Calculations on CoSrN [#131] with DFT (r2SCAN) yield an interband ε2 (0.5 eV) of 5.7, an interband ε2 (0.75 eV) of 7.7, an interband ε2 (1 eV) of 14, an interband ε2 (1.25 eV) of 9.6, an interband ε2 (1.5 eV) of 5.5 and an interband ε2 (2 eV) of 13.
Calculations on GeV₄S₈ [#119] with hybrid DFT (HSE06) yield a calculated band gap of 1.04 eV. Experiment gives GeV4S8 (cubic lacunar spinel, F-43m) a band gap of 0.35 eV (single crystal, 300 K, infrared reflectivity).
Calculations on La12Ni6P [Im-3] with DFT (r2SCAN) yield a colour CIELAB (L*) of 78, a colour CIELAB (a*) of 2, a colour CIELAB (b*) of 2 and a colour CIELAB (C*) of 3.
Calculations on SnBa₃TeS₄ [#63] with r2SCAN+rVV10 yield an electron mass (along a) of 0.35 m_e, an electron mass (along c) of 0.65 m_e and an electron mass (along b) of 0.90 m_e.
Calculations on TiPdZnAl [F-43m] with DFT (r2SCAN) yield an interband ε2 (3 eV) of 13 and an interband ε2 (5 eV) of 12.
With DFT (r2SCAN), we obtain for Ni6B2P [Immm] a permittivity at 633 nm (ε1) of -2.9 and a permittivity at 633 nm (ε2) of 18.
With DFT (r2SCAN), we obtain for Y2Pd2Bi [P4/mbm] a formation energy of -0.93 eV per atom.
Calculations on Ni6Ga2N [P4/mmm] with DFT (r2SCAN) yield a colour CIELAB (L*) of 75, a colour CIELAB (a*) of 0.00, a colour CIELAB (b*) of 5 and a colour CIELAB (C*) of 5.
With DFT (r2SCAN), we obtain for Pt₃PdCa₂Sb₄ [#115] a colour CIELAB (L*) of 72, a colour CIELAB (a*) of 10, a colour CIELAB (b*) of 8 and a colour CIELAB (C*) of 13.
With hybrid DFT (HSE06), we obtain for KHIBr [#6] a calculated least direct gap of 4.94 eV, a calculated band gap with spin-orbit coupling of 4.62 eV and a calculated least direct gap with spin-orbit coupling of 4.64 eV.
Calculations on PaAs₂ [#129] with DFT (r2SCAN) yield a states at the Fermi level per eV per atom of its element (Pa 6d) of 0.25, a states at the Fermi level per eV per atom of its element (Pa 5f) of 1.24, a states at the Fermi level per eV per atom of its element (As 4s) of 0.010 and a states at the Fermi level per eV per atom of its element (As 4p) of 0.14.
With DFT (r2SCAN), we obtain for AlCr₂ [#139] a largest spin moment within a sphere of 2.38 μB. As measured, it has an ordered moment of 1.06 μB (tetragonal MoSi2 type, for Cr, 298 K, powder neutron diffraction).
With DFT (r2SCAN), we obtain for Ga₂Rh₃Mg₃ [#71] a mean Bader basin volume (Mg) of 5.4 Å³, a mean Bader basin volume (Rh) of 24.8 Å³ and a mean Bader basin volume (Ga) of 14.7 Å³.
With DFT (r2SCAN), we obtain for Sr2Ga2Al3 [C2/m] a field gradient Vzz (Sr) of 1.02 ×10²¹ V/m², a field gradient's asymmetry (Sr) of 0.90, a quadrupole coupling size (Sr) of 7.55 MHz, a highest NQR line (Sr) of 1.17 MHz, a field gradient Vzz (Ga) of 8.26 ×10²¹ V/m² and a field gradient's asymmetry (Ga) of 0.04.
Calculations on UHgCuI₆ [#5] with r2SCAN+rVV10 yield an electrons per atom (filled shells, Cu 3d) of 9.8, a band centre from the Fermi level (filled shells, Cu 3d) of -1.84 eV, an electrons per atom (filled shells, Hg 5d) of 10, a band centre from the Fermi level (filled shells, Hg 5d) of -6.95 eV, an electrons per atom (filled shells, U 6d) of 2.1 and an electrons per atom (filled shells, U 5f) of 3.1.
Calculations on V₂MnBaO₈ [#12] with r2SCAN+U yield an energy above hull of 0.0 meV/atom and a density of 4.01 g/cm³.
With r2SCAN+rVV10 shifted to the HSE06 gap, we obtain for C₁₀H₇Cu₃I₂N₂S [#12] a refractive index at long wavelengths of 2.19, an electronic permittivity of 4.79, a refractive index at 589 nm of 2.40, a birefringence at long wavelengths of 0.439, a birefringence at 589 nm of 0.576 and an onset of direct absorption at 1 per μm of 2.52 eV.
Calculations on Sc6WTe2 [P-62m] with DFT (r2SCAN) yield a shear modulus of 39.3 GPa, a Young's modulus of 98.8 GPa, a Poisson ratio of 0.26, a density of 5.70 g/cm³, a hydrostatic bulk modulus of 66.8 GPa and a universal anisotropy index of 0.40.
With r2SCAN+rVV10, we obtain for Ca₅Si₂Bi₂ [#64] an electrons per atom (filled shells, Si 3p) of 3.7, a band centre from the Fermi level (filled shells, Si 3p) of -1.86 eV, an electrons per atom (filled shells, Bi 6s) of 1.8, a band centre from the Fermi level (filled shells, Bi 6s) of -10.23 eV, an electrons per atom (filled shells, Bi 6p) of 4.7 and a band centre from the Fermi level (filled shells, Bi 6p) of -1.57 eV.
Calculations on PtPdCaGe₂ [#119] with DFT (r2SCAN) (remark: metallic, and in good metals electrons carry most of the heat) yield a bulk over shear modulus of 3.95, a longitudinal sound speed of 3.95 km/s, a transverse sound speed of 1.72 km/s, a mean sound speed of 1.94 km/s, a Debye temperature of 217 K and a minimum lattice thermal conductivity of 0.58 W/(m K).
Calculations on Ga₆IrNi₅ [#12] with DFT (r2SCAN) yield a resistivity times mean free path along worst axis of 13.8 ×10⁻¹⁶ Ω m².
Calculations on NiCe₃Ge₂ [#62] with DFT (r2SCAN) yield a net magnetic moment of 0.66 μB per atom.
With r2SCAN+rVV10, we obtain for defect chalcopyrite Ga₂HgTe₄ an elastic constant (C11) of 49.4 GPa, an elastic constant (C12) of 21.6 GPa, an elastic constant (C13) of 28.4 GPa, an elastic constant (C33) of 50.3 GPa, an elastic constant (C44) of 27.1 GPa and an elastic constant (C66) of 23.5 GPa.
Calculations on Al₂CaS₄ [#70] with r2SCAN + SOC yield a r2SCAN gap with the coupling of 3.88 eV. As measured, it has an optical gap of 4.83 eV (at 13 K, by optical absorption, on a single crystal).